First-principles data

When C (Fd-3m) is measured, the band gap is 5.4 eV (diamond, 300 K). Calculations on cubic C [Fd3̄m] with DFT-HSE06 yield a theoretical bandgap of 5.76 eV. With PBE0, we obtain for orthorhombic Al₂PAs [Pmn2₁] a theoretical bandgap of 2.79 eV. Calculations on trigonal HfSnS₄ [P3̄m1] with DFT-HSE06 yield a theoretical bandgap of 1.73 eV. Calculations on rhombohedral GaBP₂ [R3m] (+1% uniaxial strain along [0001]) with rSCAN yield a theoretical bandgap of 0.63 eV. Calculations on an ultrathin sheet of NbWReS₆ (+2.4% biaxial strain in its plane) with HSE06@PBE yield a theoretical bandgap of 1.36 eV. Calculations on monoclinic FeCo₂ [C2/m] (+1.5% uniaxial strain along [001]) with DFT-PBEsol yield a theoretical bandgap of 0.00 eV. Calculations on monoclinic CsRbGe₂Cl₆ [Pm] (+0.8% uniaxial strain along [100]) with DFT-HSE06 yield a theoretical bandgap of 4.67 eV. With DFT-PBEsol, we obtain for tetragonal KLaSn₂O₆ [P4/mmm] (+2.4% biaxial strain in the (001) plane, other dimensions held) a theoretical bandgap of 1.03 eV. With PBE0@PBE, we obtain for rhombohedral AlIn₃O₆ [R3] a theoretical bandgap of 3.75 eV. Calculations on Na2YAuI6 [Fm-3m] with revPBE yield a theoretical bandgap of 1.38 eV. As measured, SnSSe (alloy, P-3m1) has a band gap of 1.59 eV (nanostructure, diffuse reflectance). With DFT-PBEsol, we obtain for hexagonal SnSSe [P6₃mc] a theoretical bandgap of 0.00 eV. Experimentally, Pd0.5Co0.5 (alloy) has a band gap of 0 eV (metallic, no gap). With SCAN, we obtain for CoPd [Pm-3m] a theoretical bandgap of 0.00 eV. Calculations on rhombohedral InGaAl₂P₄ [R3m] with DFT-PBEsol yield a theoretical bandgap of 1.13 eV. Calculations on Al3PAs2 [P3m1] (+0.5% biaxial strain in the (11-20) plane) with HSE06@PBE yield a theoretical bandgap of 2.02 eV. With r²SCAN+rVV10, we obtain for SnCdS2 [Cm] (on the lattice of SnZnS2) a theoretical bandgap of 1.01 eV. Measurements on BeSe (adamantine, F-43m) find a band gap of 4.3 eV (300 K). Calculations on cubic BeSe [Fm3̄m] with DFT-HSE06 yield a theoretical bandgap of 0.61 eV.